DFT results

| compound | symmetry | system | functional | remark | highest zone-center phonon frequency [cm⁻¹] | measured |
|---|---|---|---|---|---|---|
| SbO2IF8 | P21/c | at 4 GPa | PET-MAD-S 1.6+D3(BJ) (machine-learned potential) | without LO-TO splitting | 850 | - |
| Zn3In2Se6 | R3 | - | MACE-MPA-0 (machine-learned potential) | without LO-TO splitting | 212 | - |
| YScFe2CGe2 | Cm | - | PET-OMat-S (machine-learned potential) | without LO-TO splitting | 910 | - |
| layered lithium chromium oxide | R-3m, no. 166 | -0.8% [0001] uniaxial strain | GGA-PBEsol | not the ground state; without LO-TO splitting | 568 | unstrained LiCrO2 (R-3m): highest zone-centre phonon = 589 cm⁻¹ (powder, Raman scattering at ambient conditions) |